Calculated properties

1. ZrRh$_2$Cu (P4/mmm): PBEsol lowest zone-center optical phonon frequency (negative if imaginary) 144.2 cm-1, phonon-induced electrical resistivity parallel to the basal plane at 300 K 18.24 micro-ohm cm, c-axis electron-phonon resistivity at 300 K 27.64 micro-ohm cm, λ$_e$-ph 0.325, mean free path of electrons at 300 K 7.197 nm
2. 8H-SiC, -3% uniaxial strain along [1-100]: r2SCAN0 calculated E$_g$^dir 4.740 eV; vs experiment: unstrained SiC (3C, F-43m): smallest direct gap 6.0 eV (298 K)
3. fcc Cu, +2% uniaxial strain along [110], other dimensions held: r²SCAN near-Fermi-level density of states (DOS, window half-width ≈ 0.2 eV) 0.289 states/eV per atom, avg. Fermi velocity v$_F$ 11.34 10⁵ m/s, isotropically averaged Drude plasma energy 9.155 eV, orientationally averaged ρλ figure of merit 6.689 10⁻¹⁶ Ω m², E(ε) − E(0) 3.499 meV/atom, longitudinal stress in uniaxial tension (+) or compression (−) 4.806 GPa; vs experiment: unstrained Cu (Fm-3m): plasma energy 9.3 eV (optical constants)
4. Sc2O2S (P-3m1): PBEsol formation enthalpy -3.14 eV atom⁻¹; vs experiment: Sc2O2S (hexagonal, P63/mmc): formation enthalpy -1828 kJ/mol (298 K)
5. Mg$_4$Te$_3$S (P$\bar{4}$3m): r²SCAN (remark: doubtful) reciprocal of the direction-averaged inverse hole effective mass 0.659 mₑ
6. Li$_2$HgSnTeSe$_3$ (Cm): HSE06 CBM effective mass 0.16 mₑ
7. Ag3TiAl4 (P4/mmm): HSE06 volume 16.5 A^3/atom
8. Ti$_2$TaPb (P4/mmm): HSE06 (remark: doubtful: it includes the strain energy of another functional's geometry) formation enthalpy -0.10 eV atom⁻¹
9. Hf$_3$Zr$_2$TiAu$_3$Cu$_3$ (Cmm2): r²SCAN formation enthalpy -0.35 eV atom⁻¹
10. Hf2ZrNbN4 (Pmmm): TPSS (remark: doubtful: it includes the strain energy of another functional's geometry) formation enthalpy -1.66 eV atom⁻¹
11. CrMn2Pt (P4/mmm): PBEsol (remark: doubtful) lowest zone-center optical phonon frequency (negative if imaginary) 140.3 cm-1
12. LiSrZrAu (F$\bar{4}$3m): r²SCAN near-Fermi-level density of states (DOS, window half-width ≈ 0.2 eV) 0.772 states/eV per atom, avg. Fermi velocity v$_F$ 2.668 10⁵ m/s
13. SrLiIn$_4$Pd$_2$ (Immm): HSE06 formation enthalpy -0.64 eV atom⁻¹
14. AgTlTe (Pnma): r²SCAN volume 28.5 A^3/atom; vs experiment: volume 27.44 Å³/atom (diffraction)
15. ZrMoSi$_2$ (P2$_1$/m): HSE06 formation enthalpy -0.59 eV atom⁻¹
16. Sn$_3$PtS$_6$Se$_2$ (P3m1), -2.4% uniaxial strain along [11-20]: r2SCAN+D3(BJ) lowest zone-center optical phonon frequency (negative if imaginary) 15.09 cm-1